First-principles data

Pd3IrGeSi3 (R3) by rev-vdW-DF2 -> formation energy -0.38 eV/atom
InMnSn (P4/nmm) by hybrid DFT (HSE06) -> volume 23.3 Å³/atom
LiRuF6 (P312), (11-20) biaxial strain, ε_∥ = +3%, ε_⊥ = 0 by r2SCAN+D3(BJ) -> theoretical band gap 1.89 eV
SnGe5C2 (R3m) by hybrid DFT (HSE06) -> formation energy 0.57 eV/atom
Ni2Cu3 (R-3m) by DFT (r2SCAN) -> lattice constant a 2.488 Å, lattice constant c 30.66 Å, density 9.331 g/cm³, mean distance to the nearest neighbour 2.488 Å
FeB-type HfSi by DFT (r2SCAN) -> density of states within about 0.4 eV of the Fermi level 0.251 states/eV per atom, highest zone-centre vibration of the computed cell 408.9 cm⁻¹
GaAlSSe2 (Cc) by hybrid DFT (HSE06) (remark: without LO-TO splitting) -> highest zone-center phonon 483 cm-1
kotulskite (PdTe), uniaxial strain ∥ [0001]: -1.5% by DFT (PBEsol) -> volume 20.9 Å³/atom [expt.: unstrained PdTe (P63/mmc): volume 21.17 Å³/atom (diffraction)]